| compound | symmetry | case | theory | remark | result | observed |
|---|---|---|---|---|---|---|
| Zr2V3Zn | R-3m | - | PET-OMat-S (machine-learned potential) | - | transverse elastic wave velocity in the polycrystal 2.100 km s⁻¹; θ_D from elastic constants 276.5 K | - |
| WReSe4 | Cm | sheet, 3 layers | PBE+D3(BJ) | - | cleavage energy 0.61 J/m^2 | - |
| HfZrMo2W2 | Imm2 | - | DFT (r2SCAN) | doubtful: it includes the strain energy of another functional's geometry | formation energy -0.15 eV/atom | - |
| HfZrTiN3(0 1 0) | Imm2 | 6.7 Å film | DFT (LDA) | - | E_vac − E_F 2.72 eV | - |
| rutile SnO2(1 0 0) | - | 12.0 Å film | HSE06@PBE | - | computed VBM–CBM gap 2.81 eV | bulk SnO2 (rutile, P42/mnm): band gap 3.7 eV |
| silver subfluoride (Ag2F) | P-3m1 | (10-10) face, 10.2 Å film | DFT (PBEsol) | - | density of states N(E) averaged over approximately E_F ± 0.2 eV 0.104 states/eV per atom | - |
| Y2Al2GeSi(0 1 0) | Amm2 | 6.0 Å film | DFT (PBEsol) | - | surface energy per unit area 1.40 J/m^2 | - |
| Sb4AsPS4 | Cm | Te-on-S substitution (site 4 of 4), 1 in 12 | SevenNet-l3i5+D3(BJ) (machine-learned potential) | - | ΔE_sub 0.58 eV | - |
| bcc Au(1 1 0) | - | 6.9 Å film | DFT (PBEsol) | - | E_vac − E_F 5.31 eV | Au (fcc, Fm-3m): work function 5.37 eV ((110) face) |
| NiAl5 | P2/m | neutral Ni-on-Al antisite (next to 8 Al and 4 Ni), 36-atom cell | DFT (PBEsol) | - | density of states N(E) averaged over approximately E_F ± 0.4 eV 0.370 states/eV per atom | - |
| Ba3SrS4 | Pm-3m | - | rSCAN | doubtful: it includes the strain energy of another functional's geometry | enthalpy of mixing ΔH_mix from the Fm-3m end members SrS and BaS 25.18 meV per atom | - |
| Ga4TeSe3 | P3m1 | Cl-on-Se substitution (site 2 of 3), 1 in 12 | DFT (PBE) | doubtful: it includes the strain energy of another functional's geometry | ΔE_sub 0.53 eV | - |
| YSc2In3N6 | Cm | neutral In vacancy (site 2 of 3), 24-atom cell | DFT (PBEsol) | doubtful | total spin moment m_s of the cell 1.08 Bohr magnetons | - |
| HfZr | P-6m2 | (11-20) surface, 6.4 Å film | r2SCAN+rVV10 | doubtful | density of states N(E) averaged over approximately E_F ± 0.2 eV 0.902 states/eV per atom | - |
| TiNbAl4 | Amm2 | (010) surface, 3.9 Å film | DFT (PBE) | - | nearest-neighbor distance averaged over all atoms 2.694 Å; slab thickness d between the centres of the outermost atoms 2.272 Å; shortest interatomic distance 2.592 Å | - |
| WMo3S8 | Pmm2 | Sb substituting for Mo (site 3 of 3), 1 in 6 | r2SCAN+rVV10 | - | computed largest eigenvalue gap in the neighborhood of the Fermi level 0.474 eV; computed energy of the lowest unoccupied state relative to the highest occupied state 0.000 eV | - |
| MgZn2O3 | I-4m2 | Al substituting for Mg, under -2.4% of biaxial strain in the (001) plane, 1 in 5 | PBE+rVV10L | doubtful: it includes the strain energy of another functional's geometry | ΔE_sub -0.43 eV | - |
| CrZnTe2 | R-3m | - | DFT (LDA) | not the ground state; doubtful: it includes the strain energy of another functional's geometry | formation energy 0.07 eV/atom | - |
| Pb2CdAs2 | Cmc2_1 | - | DFT (PBE) | - | computed VBM–CBM gap 0.41 eV | - |
| AuCuSn8 | C222 | (100) surface, 12.9 Å film | WC | doubtful: it includes the strain energy of another functional's geometry | surface energy per unit area 0.79 J/m^2 | - |
| MgCd2ZnS2O2 | Amm2 | neutral Cd vacancy, 32-atom cell | DFT (r2SCAN) | - | total spin moment m_s of the cell 2 Bohr magnetons; largest single-site spin moment (m_max) 0.276 Bohr magnetons | - |
| rhombohedral GeTe | - | Sb-on-Ge substitution, 1 in 16 | vdW-DF-cx | doubtful | ΔE_sub 0.57 eV | - |
| Cd4S3Se | P-43m | - | DFT (PBE) | - | lattice parameter along the a axis 6.002 Å | - |
| Zr2WMoAl12 | Pmmm | - | EAM (force field) | doubtful: it relaxed to a cell whose proportions differ from the given one's by over 8% | θ_D from elastic constants 217.1 K | - |